Crystal; Space group; System; Theory; Remark; Result; lab value
Sn₂SiS₃Se₃; P3m1; on the lattice of Sn2GeS3Se3; rVV10; -; lowest optical phonon at the zone centre (negative if imaginary) 20.03 cm⁻¹; -
GaPt₂Sc; I4̄m2; -; r2SCAN+D3(BJ)-ATM+SOC; -; formation energy -0.99 eV per atom; -
scandium monogermanide; Cmcm; -; LDA; -; lowest optical phonon at the zone centre (negative if imaginary) 116.1 cm⁻¹; -
ordered Ba₀.₅Sr₀.₂₅Ca₀.₂₅Te; I4/mmm; -; r2SCAN+D3(BJ); -; volume 39.2 Å³ per atom; -
InPd₂Cu; Fm3̄m; on the lattice of HfPd2In; r2SCAN; -; "density of states within about 0.2 eV of the Fermi level 0.424 states/eV per atom; mean Fermi velocity 8.083 10⁵ m/s"; -
LaYCu4; F-43m; -; WC; -; computed band gap 0.00 eV; -
In2Te; C2/m; -4.5% biaxial strain in the (001) plane; PBEsol; without LO-TO splitting; highest zone-center phonon frequency 141 cm⁻¹; -
Pd₂TaHf₃Sb₆; Fmm2; -; HISS; -; "density of states within about 0.4 eV of the Fermi level 0.352 states/eV per atom; energy of mixing from Ta2PdSb3 and Hf2PdSb3 in the P-4m2 structure 2.326 meV/atom"; -
ZrNbAl2Ga2; Imm2; -; PET-MAD-S 1.6 (machine-learned potential); -; volume 16.1 Å³ per atom; -
cotunnite-type CaH2; Pnma; -; r2SCAN; without LO-TO splitting; highest zone-center phonon frequency 1170 cm⁻¹; -
rock salt lithium chloride; Fm3̄m; -; LDA; without LO-TO splitting; highest zone-center phonon frequency 231 cm⁻¹; LiCl (Fm-3m): highest zone-centre phonon = 201 cm⁻¹ (film, far-infrared transmission)
mercuric selenide; R3m; -; Stillinger-Weber (force field); without LO-TO splitting; highest zone-center phonon frequency 216 cm⁻¹; HgSe (F-43m): highest zone-centre phonon = 132 cm⁻¹ (far-infrared reflectivity)
CaN6; Fddd; on the lattice of SrN6; PBEsol; -; computed band gap 3.34 eV; -
AlBN₂; P4̄m2; +0.75% shear strain between [100] and [001]; HSE06; -; computed smallest direct gap 4.447 eV; -
ordered MgAs₀.₅P₃.₅; P1; -; HSE06; -; mean distance from As to its 2 nearest neighbours 2.294 Å; -
ReRb₂CsO₄; I4̄; +2.4% biaxial strain in the (001) plane; r2SCAN; -; "energy relative to the unstrained cell 4.058 meV/atom; mean in-plane stress, positive in tension 1.218 GPa"; -